DFT results

α-NaVO3 in C2/c was studied in SCAN (remark: doubtful: it includes the strain energy of another functional's geometry), where its E_form equals -2.56 eV atom⁻¹. Experimentally, NaVO3 (C2/c) has a formation enthalpy of -1145.8 kJ/mol (298 K).
The (110) surface of CsI in Fm-3m (10.8 Å film) was studied in LDA, where its ionization potential (IP) equals 5.37 eV. In the lab, CsI (Pm-3m) shows an ionisation energy of 6.4 eV (photoemission threshold).
GeSiC in C2/m was studied in LDA (remark: doubtful: it includes the strain energy of another functional's geometry), where its E_form equals 0.38 eV atom⁻¹.
the hexagonal CdTe(10-10) surface (7.9-Å-thick slab) was studied in MS2, where its ionization potential (IP) equals 5.38 eV. In experiments on CdTe (F-43m), the ionisation energy is 5.8 eV.
Within HSE06@PBE, a slab model of the (001) surface of MgSiO3 (thickness of about 7 Å, with substitution of the outermost O by Se) is found to have an ionization potential (IP) of 5.52 eV.
Within r2SCAN, the SnMnCa(100) surface in P4/nmm (11.1-Å-thick slab) (remark: not the ground state; doubtful: it includes the strain energy of another functional's geometry) is found to have a γ_surf of 0.96 J m-2.
Within PBE, GaInSc2O6 in R3 is found to have a hole effective mass mh* harmonically averaged over directions of 1.814 m_0 and a mixing energy relative to ScInO3 and ScGaO3 in the R3c structure of 10.18 meV/atom.
In2Ga4AlAuSb8 in Cm was studied in PBE, where its ρ equals 5.603 g cm⁻³, its mean nearest-neighbor separation equals 2.712 angstrom, its a equals 15.39 angstrom, its cell length b equals 8.958 angstrom, its cell parameter along the c axis equals 8.975 angstrom and its ∠(a, c) of the conventional cell equals 125.2 deg.
Within CHGNet 0.3.0 (machine-learned potential), the hexagonal FeSe(10-10) surface (6.6-Å-thick slab) is found to have a γ_surf of 0.36 J m-2.
LiZnPSe4 in I-4 was studied in r2SCAN, where its me* equals 0.98 m_0.
Within SevenNet-l3i5 (machine-learned potential), ordered CoGa0.5Al0.5 in P4/mmm is found to have an E_form of -0.47 eV atom⁻¹.
AlTi4Si4Ge3 in C2 was studied in PBE, where its E_form equals -0.44 eV atom⁻¹.
Within r2SCAN, SnGeSSe in R3m is found to have an a of 3.981 angstrom and a cell parameter along the c axis of 21.56 angstrom.
The (11-20) surface of LaTiTaO6 in P312 (5.3 Å film) was studied in PBE, where its mean nearest-neighbor separation equals 1.914 angstrom, its film thickness (nucleus to nucleus) equals 4.554 angstrom and its closest atom–atom distance equals 1.760 angstrom.
Within revPBE, the (100) surface of TaPtSi2 in Pmn21 (7.0 Å film) is found to have an ionization potential (IP) of 4.47 eV.
Neutral Va_F in RbAsF6 in R-3 (24 atoms per supercell) was studied in r2SCAN+D4, where its total spin moment ms of the cell equals 1 Bohr magnetons and its max. atomic spin moment ms equals 0.123 Bohr magnetons.
Ca_Ag in InAgRbCsBr6 in F-43m (1 of 4 replaced) was studied in PBEsol, where its a equals 10.98 angstrom, its average distance from the dopant site to its 6 nearest neighbors equals 2.778 angstrom and its atomic volume change ΔΩ/Ω0 equals 2.738 %.
Within PBE, AlYO3 in R-3c (remark: doubtful: the cell is unstable against strain in DFT) is found to have a second-order elastic constant C11 of 248.6 GPa, a second-order elastic constant C12 of 266.8 GPa, a second-order elastic constant C13 of 84.75 GPa, a second-order elastic constant C33 of 348.7 GPa and a second-order elastic constant C44 of 110.9 GPa.
Within PBE, the (100) surface of CaBe2Ge2 in P4/nmm (12.1 Å film) is found to have a γ_surf of 0.87 J m-2.
the ordered Cs0.5Rb0.5Cl(10-10) surface in P-3m1 (16.0-Å-thick slab) was studied in r2SCAN, where its ionization potential (IP) equals 6.57 eV.
the TiLiO2(100) surface in I4_1/amd (6.1-Å-thick slab) was studied in PBEsol, where its electronic density of states near the Fermi level (within about 0.2 eV) equals 0.241 states/eV per atom.
Within r2SCAN, MgAg in R-3m is found to have a volume of 17.9 A^3/atom. Experiment gives MgAg (Pm-3m) a volume of 17.64 Å³/atom (diffraction).
Within MACE-MPA-0 (machine-learned potential), the NiPdCoFe3(010) surface in Amm2 (5.6-Å-thick slab) is found to have a γ_surf of 1.99 J m-2.
Within LDA, the PtIrSi2(010) surface in Pmc2_1 (18.2-Å-thick slab) is found to have a calculated bandgap of 0.00 eV.